formula  symmetry  functional  remark  result  experiment
Ti2CrB6  No. 191  r2SCAN meta-GGA  the magnetic order is undecided  maximum local moment m_max 2.04 Bohr magnetons; μ0M 0.00 T; abs(P(EF)) 0.00 %; FM stabilisation energy against the most favourable competing order -3 meV per magnetic atom  -
NbNi2B2  No. 59  r2SCAN meta-GGA  the magnetic order is undecided  maximum local moment m_max 0.67 Bohr magnetons; μ0M 0.00 T; abs(P(EF)) 0.00 %; FM stabilisation energy against the most favourable competing order -1 meV per magnetic atom  -
Co2Al3  No. 139  r2SCAN meta-GGA  the magnetic order is undecided  maximum local moment m_max 0.85 Bohr magnetons; μ0M 0.00 T; abs(P(EF)) 0.00 %; FM stabilisation energy against the most favourable competing order 0.0 meV per magnetic atom  -
TbBr  R-3m  r2SCAN+D4  4f moments left out  maximum local moment m_max 0.13 Bohr magnetons; μ0M 0.00 T; FM stabilisation energy against the most favourable competing order -13 meV per magnetic atom  -
Sc3S  No. 63  r2SCAN+rVV10  the magnetic order is undecided  maximum local moment m_max 0.19 Bohr magnetons; μ0M 0.00 T; abs(P(EF)) 0.00 %; FM stabilisation energy against the most favourable competing order -4 meV per magnetic atom  -
Nb4O5  No. 137  r2SCAN+rVV10  -  maximum local moment m_max 0.17 Bohr magnetons; μ0M 0.00 T; FM stabilisation energy against the most favourable competing order -13 meV per magnetic atom  -
Ac5Tc2O12  C2/m  r2SCAN meta-GGA  -  maximum local moment m_max 1.14 Bohr magnetons; μ0M 0.00 T; FM stabilisation energy against the most favourable competing order -82 meV per magnetic atom  -
Ba2Mg2MnF10  No. 12  r2SCAN+U  the magnetic order is undecided  maximum local moment m_max 4.18 Bohr magnetons; μ0M 0.28 T; FM stabilisation energy against the most favourable competing order 0.0 meV per magnetic atom  -
La3Zn2Sn2  No. 71  r2SCAN+rVV10  -  maximum local moment m_max 0.21 Bohr magnetons; μ0M 0.00 T; abs(P(EF)) 0.00 %; FM stabilisation energy against the most favourable competing order -11 meV per magnetic atom  -
Ta7S12  No. 12  r2SCAN+rVV10  the magnetic order is undecided  maximum local moment m_max 0.44 Bohr magnetons; μ0M 0.02 T; abs(P(EF)) 37 %; FM stabilisation energy against the most favourable competing order -1 meV per magnetic atom  -
Ti6AuSn  No. 200  r2SCAN meta-GGA  -  maximum local moment m_max 0.38 Bohr magnetons; μ0M 0.00 T; abs(P(EF)) 0.00 %; FM stabilisation energy against the most favourable competing order -6 meV per magnetic atom  -
LaMn2GeN  No. 63  r2SCAN+rVV10  -  maximum local moment m_max 3.06 Bohr magnetons; μ0M 0.00 T; FM stabilisation energy against the most favourable competing order -237 meV per magnetic atom  -
Heusler Co2ZrSn  No. 225  r2SCAN meta-GGA  -  maximum local moment m_max 1.25 Bohr magnetons; μ0M 0.38 T; abs(P(EF)) 100 %; FM stabilisation energy against the most favourable competing order 119 meV per magnetic atom  saturation moment per atom 0.4525 μB
ScZr2In  I4/mmm  r2SCAN+rVV10  -  maximum local moment m_max 0.26 Bohr magnetons; μ0M 0.00 T; abs(P(EF)) 0.00 %; FM stabilisation energy against the most favourable competing order -14 meV per magnetic atom  -
Sr2CuFeO6  No. 225  r2SCAN meta-GGA  -  maximum local moment m_max 2.53 Bohr magnetons; μ0M 0.00 T; FM stabilisation energy against the most favourable competing order -25 meV per magnetic atom  -
MoIn31P32  Cmm2  r2SCAN+rVV10  -  maximum local moment m_max 1.54 Bohr magnetons; μ0M 0.02 T  -
Sr7Ge3O2  No. 65  r2SCAN meta-GGA  -  maximum local moment m_max 0.17 Bohr magnetons; μ0M 0.00 T; abs(P(EF)) 0.00 %; FM stabilisation energy against the most favourable competing order -17 meV per magnetic atom  -
ScHfN2  No. 194  r2SCAN meta-GGA  the magnetic order is undecided  maximum local moment m_max 0.06 Bohr magnetons; μ0M 0.05 T; abs(P(EF)) 21 %  -
PrFeGe3  No. 107  r2SCAN meta-GGA  4f moments left out  maximum local moment m_max 1.55 Bohr magnetons; μ0M 0.13 T; abs(P(EF)) 8 %; FM stabilisation energy against the most favourable competing order 31 meV per magnetic atom  -
YMgFe4  No. 216  r2SCAN meta-GGA  -  maximum local moment m_max 2.68 Bohr magnetons; μ0M 1.13 T; abs(P(EF)) 49 %; FM stabilisation energy against the most favourable competing order 34 meV per magnetic atom  -
Y2Ni9Ga  No. 65  r2SCAN meta-GGA  -  maximum local moment m_max 0.45 Bohr magnetons; μ0M 0.14 T; abs(P(EF)) 46 %; FM stabilisation energy against the most favourable competing order 14 meV per magnetic atom  -
Ag8Ga7MoO16  No. 166  HSE06 hybrid DFT  the magnetic order is undecided  maximum local moment m_max 1.66 Bohr magnetons; μ0M 0.00 T  -
Ni5Pt7  C2/m  r2SCAN meta-GGA  -  maximum local moment m_max 1.07 Bohr magnetons; μ0M 0.49 T; abs(P(EF)) 53 %; FM stabilisation energy against the most favourable competing order 32 meV per magnetic atom  -
Ca12YFe3Al4Zr8Si4O48  No. 5  r2SCAN+U  the magnetic order is undecided  maximum local moment m_max 3.79 Bohr magnetons; μ0M 0.06 T; FM stabilisation energy against the most favourable competing order -5 meV per magnetic atom  -